crystal  space group  case  measured  method  remark  result
PbTcO3  I4/mcm  -  -  r2SCAN  -  density 9.29 g/cm³; energy above competing phases 14 meV/atom; cohesive energy 5.02 eV/atom
Ti26CuC26  Fm-3m  no spin  -  r2SCAN  -  density 4.91 g/cm³; cohesive energy 6.96 eV/atom; states at Fermi level 0.221 per eV per atom
ZrU3N4  Cmmm, #65  -  -  r2SCAN  -  density 12.83 g/cm³; energy above competing phases 9 meV/atom; cohesive energy 6.80 eV/atom; states at Fermi level 0.81 per eV per atom
CsPaS3  Pm-3m  -  -  r2SCAN+rVV10  -  volume 29.2 Å³/atom
UO2(SeO4)  P21/c  -  -  r2SCAN+D4  -  shear modulus 23 GPa; Young's modulus 54 GPa
AgBeAlTe3  Cm  -  -  HSE06  -  calculated least direct gap 1.99 eV; calculated band gap with spin-orbit coupling 1.86 eV
CuCl2  Pnnm, #58  -  CuCl2 (C2/m): volume = 21.92 Å³/atom (diffraction)  HSE06+D3  -  volume 21.2 Å³/atom
AlCaLiN2  Pmc21, #26  -  -  r2SCAN  -  density 3.06 g/cm³; energy above competing phases 117 meV/atom; cohesive energy 4.47 eV/atom
Al2GaScCa4O10 (011) surface  P21/c, #14  -  -  r2SCAN  -  surface energy 1.38 J/m2
HfCu2I6  P-1, #2  -  -  r2SCAN+rVV10  -  bulk modulus 14 GPa
Os5Ti4Ge (101) surface  C2/m, #12  -  -  r2SCAN  -  work function 4.69 eV
RhNi2Y3Sb3  P3m1, #156  -  -  r2SCAN  -  density 7.20 g/cm³; energy above competing phases 24 meV/atom; cohesive energy 4.87 eV/atom; states at Fermi level 0.35 per eV per atom
perovskite-type VCdO3  -  -  -  r2SCAN+U  -  bulk modulus 200 GPa
Na3BO3  P63/m, #176  -  -  r2SCAN  -  net magnetic moment 0.00 μB/atom
Na2Ge2O5  P21/c, #14  -  -  HSE06  -  calculated least direct gap 4.94 eV; calculated band gap with spin-orbit coupling 4.94 eV; density 3.47 g/cm³; energy above competing phases 11 meV/atom
spinel Rh2NiS4  -  -  -  r2SCAN  the magnetic order is undecided  net magnetic moment 0.00 μB/atom
β-TiAl2O5  Cmcm, #63  -  -  r2SCAN  -  net magnetic moment 0.00 μB/atom
AlCo4Mn3 (104) surface  I4/mmm, #139  -  -  r2SCAN  -  surface energy 2.57 J/m2
ZrSc4N4 (133) surface  C2/m, #12  -  -  r2SCAN  -  work function 2.64 eV
TlCd8Ag2La  I41/amd, #141  -  -  r2SCAN  -  calculated band gap 0.00 eV
GaAsSe3  P3m1  (10-11) surface  -  r2SCAN+rVV10  perhaps lowered by a distortion  surface energy 0.37 J/m2
CdCaRb2F6  I4/m, #87  -  -  DD-r2SCANH with spin-orbit coupling  -  calculated band gap 10.62 eV
GaGeIr2O8 (100) surface  Immm, #71  -  -  r2SCAN  -  surface energy 0.93 J/m2
AlZn2AgTe4  I-42m, #121  -  -  r2SCAN+rVV10  -  shear modulus 21 GPa; Young's modulus 55 GPa